Computed values

| Compound | Symmetry | System | Method | Remark | Highest optical phonon frequency at Γ [cm⁻¹] | expt. |
|---|---|---|---|---|---|---|
| Sb2S3 | Pnma | - | CHGNet 0.3.0+D3(BJ) (machine-learned potential) | without LO-TO splitting | 240 | - |
| trigonal AlGaInSb₃ | P3m1 | - | DFT-PBEsol | without LO-TO splitting | 313 | - |
| Fe4CoNi | Amm2 | - | MACE-MPA-0 (machine-learned potential) | without LO-TO splitting | 277 | - |
| tetragonal Ta₂PbLi₂O₇ | I4/mmm | - | DFT-PBE | without LO-TO splitting | 758 | - |
| AlN | - | -1% strain applied along the [0001] axis | DFT-PBEsol | without LO-TO splitting | 722 | AlN (F-43m): highest zone-centre phonon 646 cm⁻¹ (film, infrared spectroscopic ellipsometry) |
| tetragonal Bi₆TlIn₅ | P4̄m2 | - | DFT (LDA) | without LO-TO splitting | 122 | - |
| monoclinic Ag₃In₂Ge₂ | C2/m | - | PET-OMat-S (machine-learned potential) | doubtful; without LO-TO splitting | 153 | - |
| trigonal BiRu₃Hf₃As₂ | P3 | - | MACE-MPA-0 (machine-learned potential) | without LO-TO splitting | 233 | - |